Simulation summary

Experimentally, AlN (P63mc) has an electronic permittivity of 4.6. Calculations on AlN (aluminum nitride) with r2SCANh yield an electronic permittivity of 4.09.

As measured, LiGaO2 (Pna21) has an electronic permittivity of 3.05 (along a). Calculations on LiGaO2 (lithium gallium oxide) in Pna21 with revPBE+D3 yield an electronic permittivity of 3.31.

Calculations on rock-salt CaS in Fm-3m (on the r2SCAN+rVV10 structure) with r2SCAN yield an electronic permittivity of 4.61.

When MnF2 (P42/mnm) is measured, the electronic permittivity is 2.25 (rutile, single crystal, along c, infrared reflectivity). Calculations on rutile MnF2 in P42/mnm with BLYP yield an electronic permittivity of 2.85.

With LDA, we obtain for LiMgPO4 in Pnma an electronic permittivity of 2.75.

Measurements on NaBr (Fm-3m) find an electronic permittivity of 2.62 (square of refractive index, labelled sodium D line). Calculations on rocksalt NaBr with revPBE+D3 yield an electronic permittivity of 2.86.

Measurements on Mg2Ge (Fm-3m) find an electronic permittivity of 13.9. With HSE06, we obtain for antifluorite Mg2Ge (r2SCAN-optimized structure) (remark: on the structure from r²SCAN) an electronic permittivity of 13.4.

Measurements on SbSI (phase not stated) find an electronic permittivity of 10 (along c, 295 K). Calculations on paraelectric SbSI (using the r2SCAN-rVV10 relaxed structure) with r2SCAN+rVV10 with independent particles and HSE06's gap yield an electronic permittivity of 9.49.

When Ag2Te (P21/c) is measured, the electronic permittivity is 16 (α, monoclinic). Calculations on β-Ag2Te in P21/c with BLYP (remark: it relaxed far from the starting structure) yield an electronic permittivity of 3.20.

With r2SCAN+D3, we obtain for CaTe2O5 in P21/c an electronic permittivity of 3.64.

Calculations on tetragonal ZnF2 with PBE0 yield an electronic permittivity of 2.29.

When SiC (F-43m) is measured, the electronic permittivity is 6.5 (3C). With r2SCAN0, we obtain for zincblende SiC an electronic permittivity of 6.06.